formula & space group & case & method & calculated electronic band gap [eV] & expt. \\
\hline
Ca$_2$Sn$_3$Zn & P1 & - & r2SCAN meta-GGA & 0.00 & - \\
MgCoGa & I4mm & same cell size and shape as MgRuGa & HSE06 hybrid DFT & 0.00 & - \\
Rb$_4$RuO$_4$ & C2/m & shear strain of +2.25% between the [100] and [010] directions & r2SCAN meta-GGA & 0.62 & - \\
ordered Sn$_{0.25}$Si$_{0.75}$ & C2/m & - & r2SCAN0 & 1.35 & - \\
Heusler Fe$_2$GaV & - & -0.75% equibiaxial strain in (001) & HSE06 hybrid DFT & 1.02 & - \\
Sr3Bi2S4Te2 & R-3m & - & DFT (PBEsol) & 0.99 & - \\
Li$_2$TlAsBr$_6$ & R$\bar{3}$ & same cell size and shape as Li$_2$TlSbBr$_6$ & DD-r2SCANH & 4.22 & - \\
Zn$_4$SeS$_2$Te & Cm & +1.2% [100] uniaxial strain & r2SCAN+D4 & 1.20 & - \\
BaMg & Pm$\bar{3}$m & - & DFT (PBEsol) & 0.00 & - \\
AlGa$_3$P$_3$Sb & P3m1 & - & r2SCAN meta-GGA & 0.15 & - \\
rhombohedral aluminium carbide & R$\bar{3}$m & - & PBEsol+D3 & 1.21 & band gap 2.3 eV (single crystal, optical absorption) \\
LaMoN$_3$ & Pmc2$_1$ & - & r2SCANh & 2.00 & - \\
PbSe$_2$ (lead diselenide) & I4/mcm & - & SOGGA & 0.00 & - \\
Fe$_2$CoSn$_3$ & Cmmm & - & DFT (PBEsol) & 0.00 & - \\
Y$_2$S & P4/nmm & - & HSE06 hybrid DFT & 0.00 & - \\
CdHg$_3$Se$_2$STe & Cm & - & HSE06 hybrid DFT & 0.26 & - \\
Sr$_3$CaAu & Pm$\bar{3}$m & - & HSE06 hybrid DFT & 0.00 & - \\
Ag$_2$HgGeSSe$_3$ & Cm & +0.5% equibiaxial strain in (001) & HSE06 hybrid DFT & 0.74 & - \\
CsSrTlI$_6$ & P312 & - & rSCAN & 1.29 & - \\
AgBF$_4$ (silver(I) tetrafluoroborate) & Cmcm & same cell size and shape as NaBF$_4$ & DD-RSH-CAM & 9.47 & - \\
chalcostibite copper antimony disulfide & - & -1% [001] uniaxial strain & DD-RSH-CAM & 1.69 & unstrained CuSbS2 (Pnma): band gap 1.5 eV \\
In$_3$GaP$_3$Sb & R3m & +1.5% [1$\bar{1}$00] uniaxial strain & PBE0 & 1.27 & - \\
Pb$_2$Ge$_3$ & Imma & - & HISS+SOC & 0.00 & - \\
MgZn$_2$S$_3$ & I$\bar{4}$m2 & shear strain of +0.75% between the [001] and [110] directions & GW (G0W0 from r2SCAN) & 3.98 & - \\
RbKAu$_2$SeS & Amm2 & -0.5% equibiaxial strain in (001) & SCAN+rVV10 & 2.13 & - \\
MgZn$_3$Se$_2$Te$_2$ & P3m1 & -3.6% equibiaxial strain in (0001), other strain components zero & GW (G0W0 from r2SCAN) & 2.12 & - \\
YAlO$_3$ (yttrium orthoaluminate) & Imma & [100] axis strained by -3%, remaining dimensions unchanged & DFT (PBEsol) & 4.36 & - \\
GaAlNSb & Cc & - & DFT (PBEsol) & 0.40 & - \\
Pt3S2Se4 & P3m1 & on the lattice of Sn3S2Se4 & MVS & 0.80 & - \\
CdIn4P4Se & R3m & +2.4% shear strain between [1-100] and [11-20] & GW (G0W0 from r2SCAN) & 1.15 & - \\
Zn2GeSiN4 & I-4 & - & GW (G0W0 from r2SCAN) & 4.21 & - \\
AlGa$_3$N$_2$P$_2$ & P3m1 & same cell size and shape as AlGa$_3$N$_2$As$_2$ & r2SCAN-L & 0.00 & - \\